Simulation summary

compound  space group  case  theory  remark  result  measured
SrRa₂S₃  Immm  -  r2SCAN+rVV10  doubtful  CBM effective mass 0.44 m_e  -
MoTi₂Ta₂P₅  P-6m2  -  AM05  -  volume per atom 15 Å³ per atom  -
TiSe2  Pbcn  -0.8% biaxial strain in the (001) plane  rev-vdW-DF2  doubtful  DOS near EF (about ±0.4 eV) 0.434 states/eV per atom  -
GePtS₂Se₂  Imm2  -  HSE06  doubtful: it includes the strain energy of another functional's geometry  formation enthalpy -0.4 eV/atom  -
platinum digermanide  Pnnm  +1.2% strain applied along the [001] axis  HSE12  -  calculated energy gap 0.0 eV  unstrained PtGe2 (Pnnm): band gap = 0 eV (metallic, no gap)
TiNiCuAl  F-43m  +0.5% biaxial strain in the (001) plane  HSE12s  -  volume per atom 13 Å³ per atom  -
SrZn5  P6/mmm  -  PET-OMat-S (machine-learned potential)  without LO-TO splitting  top zone-centre optical mode 192 cm-1  -
CuPtLa₂P₂  P-6m2  -  r2SCAN  -  density ρ 7.932 g/cm3; mean distance to the closest neighbouring atom 2.643 Å; cell parameter a 4.130 Å; c-axis length 8.479 Å; avg. NN distance at the Cu site (3 neighbors) 2.385 Å  -
InPt₅  P-62m  -  r2SCAN+D3(BJ)  -  DOS near EF (about ±0.2 eV) 1.007 states/eV per atom  -
W₂GeSi₃  Cm  -  HSE06  -  calculated energy gap 0.0 eV  -
Ca₂MgNBi  P4/mmm  -  PET-OMat-S (machine-learned potential)  -  lowest q = 0 optical phonon frequency ν_opt (minus sign if imaginary) 73.04 cm-1  -
Al₂In₄AsSb₅  P3m1  ε_biax = -2% in the (0001) plane  r2SCAN  -  E_strain 8.711 meV/atom; average in-plane stress (σxx + σyy)/2 (tensile > 0) -2.244 GPa  -
ZrSn₄S₉Te  P3m1  -  r2SCAN+D3(BJ)  -  lowest q = 0 optical phonon frequency ν_opt (minus sign if imaginary) 13.37 cm-1  -
Hg₃MgSeTe₃  R3m  -  PET-OMat-S (machine-learned potential)  -  lowest q = 0 optical phonon frequency ν_opt (minus sign if imaginary) 17.97 cm-1  -
iodine chloride  Cm  -  LDA  -  volume per atom 33 Å³ per atom  ICl (P21/c): volume = 35.72 Å³/atom (diffraction)
SnAuW₄C₂  P-6m2  -  rVV10  -  formation enthalpy 0.3 eV/atom  -
Ga₂InAsSb₂  P3m1  ε_biax = -1.5% in the (10-10) plane  MS0  -  DOS near EF (about ±0.2 eV) 0.055 states/eV per atom; E_strain 1.773 meV/atom; average in-plane stress (σxx + σyy)/2 (tensile > 0) -1.498 GPa  -
δ′-Ti2N  I41/amd  +1% biaxial strain in the (001) plane  r2SCAN  without LO-TO splitting  top zone-centre optical mode 637 cm-1  -
ZnMgSi₂As₄  Pc  -  r2SCAN  -  hole effective mass (harmonic mean over directions) 0.279 m_e; highest phonon frequency at q = 0 for the cell used in the calculation 406.2 cm-1; mixing energy relative to MgSiAs₂ and ZnSiAs₂ in the Pna21 structure 9.310 meV/atom  -
Rh2Sb  P63/mmc  -  LDA  -  DOS near EF (about ±0.2 eV) 0.924 states/eV per atom  -
AgNiTi₄  P4/mmm  -  r2SCAN  -  volume per atom 16 Å³ per atom  -
Sn₂GeSi  Cm  -  PET-MAD-S 1.6 (machine-learned potential)  -  lowest q = 0 optical phonon frequency ν_opt (minus sign if imaginary) 45.12 cm-1  -
Mg2Sc2Ir4B  I4/mmm  -  LDA  -  calculated energy gap 0.0 eV  -
Ni₄Cr  I4/m  -  LDA  -  volume per atom 10 Å³ per atom  -